First-principles data

According to r2SCAN meta-GGA, Nb$_2$W$_5$ (C2/m) (-1% uniaxial strain along [100]) has a volume of 16 Å³/atom.

At the DFT (PBEsol) level, ordered Ge$_{0.125}$Si$_{0.875}$C (P3m1) shows a formation energy of -0.2 eV/atom.

At the BLYP level, ordered Sc$_{0.4}$In$_{0.4}$Ga$_{0.2}$N (R3m) (+1.5% biaxial strain in the (0001) plane, other dimensions held) shows a mean electron effective mass of 0.15 m_e.

According to MACE-MPA-0 (machine-learned potential), Fe$_5$Rh$_4$Ni (P4/m) has a volume of 13 Å³/atom.

At the PW91 level, a nanosheet of VHfS$_2$Se$_2$ shows a work function of 5.7 eV.

At the DFT-LDA level, rubidium bromide (RbBr) (Fm$\bar{3}$m) (on the lattice of RbI) shows a hole mass (harmonic mean over directions) of 1.465 m_e.

According to vdW-DF-cx, a nanosheet of SnPt$_2$S$_2$Te$_3$Se (-2.4% uniaxial strain along a shortest lattice vector) has a mean electron effective mass of 0.81 m_e.

At the SevenNet-0 (machine-learned potential) level, InGaAlN$_3$ (P3m1) shows a lowest optical phonon at the zone centre (negative if imaginary) of 93.42 cm⁻¹.

At the DFT-LDA level, HfTi3O8 (P2/m) shows a volume of 11 Å³/atom.

At the rSCAN level, 2H-AgGaO2 (P63/mmc) (-1.2% biaxial strain in the (0001) plane) shows a calculated smallest direct gap of 2.152 eV. Experimentally, unstrained AgGaO2 (Pna21) has a band gap of 2.19 eV (powder).

According to DFT-LDA, GeBi$_2$Sb$_2$Te$_7$ (P3m1) has a calculated band gap of 0.2 eV.

According to PBE+D3(BJ), ZrTiSe2Te2 (P2/m) (-2.4% biaxial strain in the (001) plane) has a lattice constant a of 6.115 Å, a lattice constant b of 3.587 Å, a lattice constant c of 6.487 Å, a density of 6.446 g/cm³, a mean distance to the nearest neighbour of 2.652 Å and a shortest distance from Se to its first shell of neighbours of 2.591 Å.

At the r2SCAN meta-GGA level, Tl$_2$Hf$_2$MnF$_{14}$ (C2/m) shows a largest spin moment on one atom of 4.640 μB.

At the DFT (PBE) level, In$_2$NAs (R3m) (-3% biaxial strain in the (0001) plane) shows a lowest optical phonon at the zone centre (negative if imaginary) of 51.59 cm⁻¹.

At the r2SCAN meta-GGA level, CuZn3SbO6 (R-3c) (remark: doubtful) shows a density of states within about 0.4 eV of the Fermi level of 0.059 states/eV per atom.

At the MACE-MPA-0 (machine-learned potential) level, SiSSe (I2$_1$2$_1$2$_1$) shows a volume of 25 Å³/atom.